Simulation summary

According to HSE03, intermetallic Ca2PtAu(110) (space group P4/mmm, tetragonal) (5.0 Å thick film) (remark: doubtful) has an electronic density of states near the Fermi level (within about 0.2 eV) of 0.358 states/eV per atom.

According to BEEF-vdW, intermetallic Pt4Ag(10-11) (space group R-3m, rhombohedral) (4.8 Å thick film) has an electronic density of states near the Fermi level (within about 0.2 eV) of 1.382 states/eV per atom.

At the hybrid DFT (HSE06) level, a (100) surface slab of cobalt germanide CoGe2 (thickness ~7 Å, Pt replacing the outermost Co atoms) shows an electronic density of states near the Fermi level (within about 0.2 eV) of 0.369 states/eV per atom.

According to DFT (r2SCAN), the (110) face of barium palladium zinc antimonide BaPdZnSb2 (space group P4/nmm, tetragonal) (4.8 Å thick film) (remark: doubtful) has an electronic density of states near the Fermi level (within about 0.2 eV) of 0.681 states/eV per atom.

According to r2SCAN+D3(BJ), a sheet of VNi2Te3 (space group P21/m) (2 layers) has an electronic density of states near the Fermi level (within about 0.2 eV) of 0.562 states/eV per atom.

According to hybrid DFT (HSE06), intermetallic BaMn2Bi2 (space group I4/mmm, tetragonal) (remark: not the ground state) has an electronic density of states near the Fermi level (within about 0.2 eV) of 0.307 states/eV per atom, a degree of spin polarisation around EF of -17.19 % and a maximum site-projected spin moment of 4.511 Bohr magnetons. In experiments on BaMn2Bi2 (I4/mmm), the ordered moment is 3.83 μB (ThCr2Si2-type, single crystal, for Mn, 4 K, single-crystal neutron diffraction).

According to hybrid DFT (HSE06), intermetallic Ru2NiAl2 (space group I4mm, tetragonal) has an electronic density of states near the Fermi level (within about 0.2 eV) of 0.643 states/eV per atom.

According to HSE12s, intermetallic RhPdBi4(101) (space group P4/mmm, tetragonal) (3.9 Å thick film) (remark: doubtful: the k-mesh, or the interpolation on it, may be too coarse) has an electronic density of states near the Fermi level (within about 0.2 eV) of 0.463 states/eV per atom.

According to DFT (PBEsol), a (001) surface slab of yttrium cobalt aluminum germanide Y2CoAl4Ge2 (thickness t ≈ 10 Å (ordered-cell indices)) (remark: doubtful) has an electronic density of states near the Fermi level (within about 0.2 eV) of 0.618 states/eV per atom.

At the DFT (r2SCAN) level, intermetallic MgScNiCu(110) (space group F-43m, cubic) (4.4 Å thick film) shows an electronic density of states near the Fermi level (within about 0.2 eV) of 0.847 states/eV per atom.

According to DFT (PBEsol), intermetallic YPdAuIn(110) (space group F-43m, cubic) (9.6 Å thick film) has an electronic density of states near the Fermi level (within about 0.2 eV) of 0.603 states/eV per atom.

According to r2SCAN-L, Sc3GeN(100) (space group P4/mbm, tetragonal) (12.2 Å thick film) has an electronic density of states near the Fermi level (within about 0.2 eV) of 0.949 states/eV per atom.

At the WC level, intermetallic Pd2Au3In8(100) (space group Cmmm, orthorhombic) (9.2 Å thick film) shows an electronic density of states near the Fermi level (within about 0.2 eV) of 0.421 states/eV per atom.

At the DFT (PBEsol) level, intermetallic Np2Ni2In(100) (space group P4/mbm, tetragonal) (3.5 Å thick film) (remark: not the ground state) shows an electronic density of states near the Fermi level (within about 0.2 eV) of 3.615 states/eV per atom and a degree of spin polarisation around EF of 84.40 %.

At the DFT (PBEsol) level, AuAsTe4(010) (space group C2/m, monoclinic) (6.3 Å thick film) (remark: doubtful) shows an electronic density of states near the Fermi level (within about 0.2 eV) of 0.321 states/eV per atom.

According to HSEsol, the (11-20) surface of Ru2Co3Ni (space group P3m1) (3.9 Å film) (remark: doubtful: the cells may be in different spin or electronic states, so their differences needn't come from the stated change) has an electronic density of states near the Fermi level (within about 0.2 eV) of 0.292 states/eV per atom and a degree of spin polarisation around EF of 8.66 %.